* Mn3Pt2 (#123), -1% uniaxial strain parallel to [100]: DFT-PBEsol (remark: not the ground state; doubtful; without LO-TO splitting) top optical phonon 261 cm⁻¹
* Hf2TiCoV4Ge4 (#38): DFT-r2SCAN (remark: without LO-TO splitting) top optical phonon 329 cm⁻¹
* LiThNSe (#166): PBE0-1/3 (remark: without LO-TO splitting) top optical phonon 588 cm⁻¹
* SiGe (P63mc): DFT-PBEsol (remark: without LO-TO splitting) top optical phonon 406 cm⁻¹ [experiment: Si0.5Ge0.5 (diamond-type random alloy, Fd-3m): highest zone-centre phonon = 490 cm⁻¹ (film, 300 K, Raman scattering)]
* KHTe (#11): DFT-PBEsol (remark: without LO-TO splitting) top optical phonon 1975 cm⁻¹
* Cu4S3O (#121), under 7.5 GPa: DFT-r2SCAN (remark: without LO-TO splitting) top optical phonon 444 cm⁻¹
* AcSBr (#129): PET-MAD-S 1.6 (machine-learned potential) (remark: without LO-TO splitting) top optical phonon 242 cm⁻¹
* MnZn2CoSe4 (#111), +1.5% uniaxial strain parallel to [001]: HSE03 (remark: without LO-TO splitting) top optical phonon 257 cm⁻¹